Task: estimate the r2SCAN+rVV10 result for RaNiC2 (P4122).
Answer: heat of formation 0.0 eV/atom

When ScNi2 (Fd-3m) is measured, the formation enthalpy is -129 kJ/mol, or -0.446 eV per atom (give or take 0.024, by direct synthesis calorimetry).
Q: What does r²SCAN give for ScNi₂ (Fd3̄m)?
A: The heat of formation is -0.5 eV/atom.